Computed values

KLiTaNbO6 (R3, No. 146); HSEsol; computed smallest direct gap 4.151 eV
GaAl5N3P3 (Cm, No. 8), (001)-plane biaxial strain: -1%; PBE0@PBE; computed smallest direct gap 1.685 eV
CsI (Fm-3m, No. 225); LDA; computed smallest direct gap 3.821 eV; vs experiment: CsI (Pm-3m): band gap = 6.2 eV
Mo2SSe3 (P-6m2, No. 187), (0001)-plane biaxial strain: -0.5%; SCAN; computed smallest direct gap 1.041 eV
Na2PdC2 (P-3m1); r2SCAN; computed smallest direct gap 1.062 eV; vs experiment: smallest direct gap = 2.09 eV (powder, diffuse reflectance)
Li3NbO8 (I-42m, No. 121); SCAN; computed smallest direct gap 3.068 eV
HfO2 (C2/m, No. 12); HSE06@PBE; computed smallest direct gap 7.149 eV; vs experiment: HfO2 (monoclinic, P21/c): smallest direct gap = 5.61 eV (powder, 300 K, diffuse reflectance)
ZrSSe (P3m1, No. 156); PBE+rVV10L; computed smallest direct gap 1.197 eV
Li8PbO6 (R-3, No. 148); HSE06; computed smallest direct gap 4.174 eV
t-Se; LDA; computed smallest direct gap 0.920 eV; vs experiment: smallest direct gap = 1.95 eV (at an unstated temperature)
tetragonal GeO2, (100) in-plane biaxial strain of +2%, no out-of-plane cell relaxation; HSE06; computed smallest direct gap 3.028 eV; vs experiment: unstrained GeO2 (rutile, P42/mnm): band gap = 4.68 eV (10 K, optical absorption)
In5AlP6 (P-4m2); HSE06@PBE; computed smallest direct gap 1.677 eV
TiRuO3 (R3c, No. 161), at p = 5 GPa; PW91; computed smallest direct gap 0.432 eV
Ga2AlSb3 (Pm, No. 6), +2% [001] uniaxial strain; MS2; computed smallest direct gap 0.525 eV
Mo4S3Se5 (Pm, No. 6), -1% [100] uniaxial strain; HSE06@PBE; computed smallest direct gap 1.577 eV
Pb6SnSe7 (I4/mmm, No. 139), +2% [001] uniaxial strain; LDA (remark: doubtful: the gap is so narrow that the bands may be crossed or inverted); computed smallest direct gap 0.120 eV
cubic SrTiO3; HSE06; computed smallest direct gap 3.627 eV; vs experiment: smallest direct gap = 3.75 eV (perovskite, ellipsometry)
Cs3BrI2 (C2/m, No. 12), (010)-plane biaxial strain: +3%; HSE06@PBE; computed smallest direct gap 4.758 eV
ZnCdGeSiO6 (R3); HSE06@PBE; computed smallest direct gap 4.425 eV
Lu2TaNbO8 (P2, No. 3); PBEsol; computed smallest direct gap 3.671 eV
Ba2TiSnO6 (P4/mmm, No. 123); r2SCAN; computed smallest direct gap 3.084 eV
CaZnO2 (R-3m, No. 166); PBEsol; computed smallest direct gap 2.248 eV
ScBiAl2O6 (R3, No. 146), -0.8% [0001] uniaxial strain; PBE0 (remark: doubtful: the step to a band edge, which was taken from another method's bands, may not hold here); computed smallest direct gap 5.056 eV
BeCdZnSe3 (P3m1, No. 156); GW (G0W0@PBEsol); computed smallest direct gap 1.993 eV
InGa2AlP4 (P-4m2, No. 115); HSE06@PBE; computed smallest direct gap 2.147 eV
hexagonal LaCl3, (0001) in-plane biaxial strain of +3.6%, no out-of-plane cell relaxation; PBE; computed smallest direct gap 3.651 eV; vs experiment: unstrained LaCl3 (P63/m): band gap = 7.0 eV
Tl3NbSe4 (I-43m); GW (G0W0@PBE); computed smallest direct gap 2.586 eV
CsTlF3 (Fm-3m, No. 225), (001)-plane biaxial strain: +1%; HSE06@PBE; computed smallest direct gap 3.410 eV
Al2PAs (Cm, No. 8); HSE06; computed smallest direct gap 2.569 eV
InGaSTe (Pm, No. 6), (001)-plane biaxial strain: +1.6%; GW (G0W0@PBE); computed smallest direct gap 1.629 eV
BaF2 (Fm-3m, No. 225), at the lattice parameters of SrF2; GW (G0W0@PBE); computed smallest direct gap 10.69 eV; vs experiment: unstrained BaF2 (fluorite, Fm-3m): smallest direct gap = 11.0 eV (single crystal, Γ15-Γ1 interband transition, above exciton peak, reflection spectra)
wurtzite GeC (P63mc); revPBE; computed smallest direct gap 2.839 eV